First-principles data

cubic CoSi2 [Fm-3m, No. 225] / DFT (r2SCAN) / heat of formation -0.4 eV atom⁻¹; vs expt.: formation enthalpy = -24.6 kcal/mol (298 K)
Magnéli phase V4O7 / optB88-vdW//rev-vdW-DF2 (remark: not checked against measurements; open d shells are described poorly without a U) / heat of formation -2.6 eV atom⁻¹; vs expt.: formation enthalpy = -635 kcal/mol (298 K)
C49 HfSi2 [Cmcm] / rev-vdW-DF2 / heat of formation -0.6 eV atom⁻¹
tetragonal Ti2CN [I41/amd, No. 141], atomically ordered alloy / PBEsol on r2SCAN geometries / heat of formation (against diamond) -1.5 eV atom⁻¹
orthorhombic Rh5Si3 [Pbam, No. 55] / rev-vdW-DF2 / heat of formation -0.7 eV atom⁻¹
rhombohedral ScCl3 [R-3, No. 148] / optB88-vdW//rev-vdW-DF2 (remark: not checked against measurements; has imaginary modes) / heat of formation -2.4 eV atom⁻¹; vs expt.: formation enthalpy = -922 kJ/mol (298 K)
orthorhombic TiF4 [Pnma, No. 62] / r2SCAN+rVV10//rev-vdW-DF2 (remark: not checked against measurements; has imaginary modes) / heat of formation -3.7 eV atom⁻¹; vs expt.: formation enthalpy = -1649.3 kJ/mol (298.15 K)
tetragonal Ta4N5 [I4/m, No. 87] / DFT (r2SCAN) / heat of formation -1.3 eV atom⁻¹
VSi2 [P6222] / RPBE on rescaled r2SCAN geometries / heat of formation -0.5 eV atom⁻¹; vs expt.: formation enthalpy = -125.52 kJ/mol (298 K)
Ti6O [P-31c] / RPBE//rev-vdW-DF2 (remark: not checked against measurements) / heat of formation -0.8 eV atom⁻¹
rhombohedral TiCl2 [R3m, No. 160] / r2SCAN+rVV10//rev-vdW-DF2 (remark: not checked against measurements) / heat of formation -1.9 eV atom⁻¹; vs expt.: TiCl2 (P-3m1): formation enthalpy = -515.5 kJ/mol (assessment of solution and chlorination calorimetry)
orthorhombic MoN [Pnma, No. 62] / DFT (r2SCAN) / heat of formation -0.5 eV atom⁻¹; vs expt.: MoN (phase not stated): formation enthalpy = -17 kcal/mol